## B1 RbF, on the r2SCAN structure
G0W0 and the Bethe-Salpeter equation, for the lowest exciton, which may be dark or indirect results
remark: estimated for the indirect exciton, with the direct one at 8.57 eV
computed optical gap: 8.47 eV
experiment: band gap 10.3 eV

## sursassite (Mn2Al3Si3O11(OH)3)
DFT-r2SCAN results
cohesive energy (Ec): 5.71 eV atom⁻¹

## NdB6 (Pm-3m, cubic)
r²SCANh results
incompressibility: 184 GPa
experiment: bulk modulus 205 GPa (single crystal, 200 K, ultrasonic)

## L12 TmPt3
revTPSS results
length of lattice vector a: 4.032 Å
experiment: a = 4.04 Å (diffraction)

## Rb2ZrF6 (P-3m1)
PBEsol, harmonic, on the crystal relaxed again in that results
remark: without LO-TO splitting
highest Γ-point phonon frequency: 569 cm⁻¹

## Ba3Bi2TeO9 (P-3c1)
optB88-vdW results
computed band gap: 2.13 eV

## B2 CoAl (Pm-3m, cubic)
DFT-r2SCAN results
cohesive energy (Ec): 4.69 eV atom⁻¹

## Pb2V2O5(SeO3)2 (P-1, triclinic)
DFT-PBE results
heat of formation: -1.56 eV atom⁻¹